First-principles data

Crystal, Symmetry, Case, Theory, Remark, Result, lab value
wurtzite ZnO, P63mc, -, r²SCAN+rVV10, -, calculated density 5.77 g/cc; decomposition energy ΔEd (compound minus competing phases) -954 meV atom⁻¹; cohesive energy Ec 3.93 eV atom⁻¹, "density 5.7 g/cm³ (wurtzite, 300 K), cohesive energy 3.7563 eV per atom (hexagonal, 0 K)"
MgBaHF3, #36, -, r2SCAN, -, clamped-ion dielectric permittivity ε(∞) 2.54, -
SnTiS2, #166, -, r²SCAN+rVV10, -, planar-surface αs 42 %; plasmonic FOM (−Re ε/Im ε) at 633 nm 0.52; optical reflectivity at a wavelength of 633 nm 54 %, -
CdHgI4, #50, -, vdW-DF-cx, -, magnetic moment per atom 0.00 μB/atom, -
CrLiSe2, #141, -, r²SCAN+rVV10, -, max. atomic moment 2.94 Bohr magnetons; saturation magnetization 0.48 T; magnitude of the spin polarization at the Fermi level 99 %; energy change from FM to the most stable non-FM ordering 5.1 meV per magnetic atom, -
BiF5, #87, -, r2SCAN, -, E_form -1.94 eV atom⁻¹, -
Ta3O7F, #35, -, r²SCAN+rVV10, -, static k value 62.1, -
monoclinic AgO, -, -, HSE06, -, magnetic moment per atom 0.00 μB/atom, -
MoNiSi, Pnma, -, r2SCAN, -, E_form -0.48 eV atom⁻¹, -
Y2Se2S, #63, -, r²SCAN+rVV10, -, Fröhlich coupling constant for electrons 1.28; binding energy of the large electron polaron 39.5 meV; Fröhlich hole–LO-phonon coupling constant α 1.27; Fröhlich polaron binding energy for holes 39.8 meV; average energy of the polar LO modes 30 meV; zero-frequency permittivity ε(0) used in polaron modelling 17.5, -
LaWN3, R3c, -, HSE06, -, calculated band gap 2.02 eV, band gap 1.2 eV (powder)
Th4Be3C5, Pmm2, -, r2SCAN, -, "width of the photon-energy interval showing hyperbolic behaviour 0.00 eV; C* 8; L* 69; CIE a* 2; b* color value (+ yellow, − blue) 8; minimum principal-axis plasma energy ħω_p,min 1.51 eV", -
Ba3O4, #44, -, HSE06, -, calculated minimum direct band gap 4.23 eV, -
OsSi4P4, #1, -, r2SCAN, without LO-TO splitting, ω_max(Γ) 530 1/cm, -
YB2C, #135, -, "r²SCAN+rVV10, for the best-conducting or the mean polarisation", above a zero of ε1 at 2.24 eV that is too damped to count, first plasmon energy Ep (best-conducting or mean polarisation) 17.46 eV, -
Hf2NbS6H, #8, -, HSE06, -, calculated minimum direct band gap 1.02 eV, -
AcRbO2, #194, -, HSE06, -, calculated minimum direct band gap 4.72 eV; calculated density 6.69 g/cc; decomposition energy ΔEd (compound minus competing phases) 5 meV atom⁻¹, -
Au4Ca2Ba, #71, "wavelength: 633, thickness: 10", "PBE, from the optical spectrum", -, intraband plasma frequency 3.60 eV, -
SnLi4Sb3, #123, -, PBE, -, calculated density 4.91 g/cc; decomposition energy ΔEd (compound minus competing phases) 39 meV atom⁻¹; cohesive energy Ec 2.61 eV atom⁻¹; electronic density of states at the Fermi level N(EF) 0.28 per eV per atom, -
H2O, I41md, -, r2SCAN, without LO-TO splitting, ω_max(Γ) 3377 1/cm, "H2O (I41/amd): highest zone-centre phonon 3477 cm⁻¹ (powder, 100 K, Raman scattering)"
ZnBe2Pt2Ir, #123, -, PBEsol, -, magnetic moment per atom 0.00 μB/atom, -
ZnLi4Sb2, #160, -, r2SCAN, -, "minimum vertical gap Eg,dir of the model's initial r²SCAN bands 0.69 eV", -
CoCaAsF, #129, -, r2SCAN, the magnetic order is undecided, magnetic moment per atom 0.12 μB/atom, -
Hg2SO4, #5, -, HSE06, -, calculated minimum direct band gap 3.57 eV; calculated density 6.30 g/cc; decomposition energy ΔEd (compound minus competing phases) 20 meV atom⁻¹, -